- Gd2ZnSeS3 (Pc): PBE largest atomic moment 6.88 μB, magnetisation 0.00 T, lead of parallel spins over the best other order -3 meV per magnetic atom
- CsGeBr2Cl (Pmn2_1): HSE06 calculated band gap 1.80 eV
- KTlAg2Se2 (P2_1/m): PBEsol magnetic moment 0.00 μB per atom
- CoBeB (Cmcm): r2SCAN formation energy -0.23 eV per atom
- YbScAs (I4/mmm): r2SCAN magnetic moment 0.23 μB per atom
- Sc2Pd2Pb (P4/mbm): r2SCAN volume 19.5 Å³ per atom
- GaAsSe (P2_13): PBE density 5.70 g/cm³, energy above competing phases 195 meV/atom, cohesive energy 2.95 eV/atom, states at Fermi level 0.09 per eV per atom
- Ta8PdSe (P4/nmm): r2SCAN+rVV10 magnetic moment 0.00 μB per atom
- MnGaIr2O5F3 (Pmn2_1): r2SCAN calculated band gap 0.00 eV
- SrPt2GeSi (I4mm): r2SCAN formation energy -0.86 eV per atom
- YRhGa (Pnma): r2SCAN bulk modulus 118 GPa
- AgReO4 (I4_1/amd): HSE06 calculated least direct gap 4.40 eV
- LiAgO (I4/mmm), ion: Ag, by: vacancy, directions: 3: r2SCAN (on a learned potential's structures, which DFT didn't relax again where its forces were small, with any size correction from that potential's own relaxations) migration barrier for Ag by vacancies in all three directions 0.59 eV
- LaAuS2 (P21/c): r2SCAN volume 27.2 Å³ per atom
- CaFeN2 (P-1): r2SCAN volume 13.2 Å³ per atom
- CsSi (Cmcm): r2SCAN volume 38.3 Å³ per atom; vs expt.: CsSi (P-43n): volume 38.53 Å³/atom (293 K, diffraction)
- Mn3Co3Si2 (Im-3m): PBE volume 11.2 Å³ per atom
- RbBe3FeF9 (P-6): r2SCAN density 2.93 g/cm³, cohesive energy 4.95 eV/atom
- Li2CO3 (Cm): r2SCAN+rVV10 shear modulus 26 GPa, Young's modulus 67.7 GPa
- NaCuZnS2 (P2_1/m): HSEsol magnetic moment 0.00 μB per atom
- Pb2MgTeO6 (Fm-3m): r2SCANh volume 12.6 Å³ per atom; vs expt.: volume 12.72 Å³/atom (diffraction)
- Ir2P2SeS (P2_1): r2SCAN (remark: the crystal is unstable) energy given off on taking up O2 4.76 eV per molecule
- NaIn (Fd-3m): PBE magnetic moment 0.00 μB per atom
- Cs4Au3PH2 (Amm2): HSE06 calculated least direct gap 1.95 eV
- SrMgPd3Si (P-6m2): r2SCAN density 6.82 g/cm³, cohesive energy 4.11 eV/atom, states at Fermi level 0.30 per eV per atom
- RbAuS (P-6m2): r2SCAN+rVV10 volume 26.1 Å³ per atom; vs expt.: RbAuS (Cmcm): volume 29.63 Å³/atom (diffraction)
- rhombohedral GeTe: HSE06 calculated least direct gap 1.09 eV
- Fe3Pd2Pt (Pmmm): r2SCAN formation energy -0.15 eV per atom
- Cs2PbBrF5 (I4mm): r2SCAN+rVV10 formation energy -2.43 eV per atom
- Na3B3O4(OH)4 (Cc): HSE06 calculated least direct gap 6.82 eV
- SrAuAs (P63/mmc): r2SCAN+rVV10 formation energy -1.05 eV per atom
- MgZrS2 (P6_3/mmc): r2SCAN shear modulus 70 GPa, Young's modulus 173 GPa